According to SevenNet-0 (machine-learned potential), Ruddlesden–Popper Cs3Cd2Cl7 has a volume per atom of 33.2 Å3/atom.
As measured, unstrained Ag3AsO4 (P-43n) has a volume of 14.31 Å³/atom (diffraction). At the PET-OMAD-S (machine-learned potential) level, Ag3AsO4 [P-43n] (+3% (001) biaxial strain) shows a volume per atom of 14.5 Å3/atom.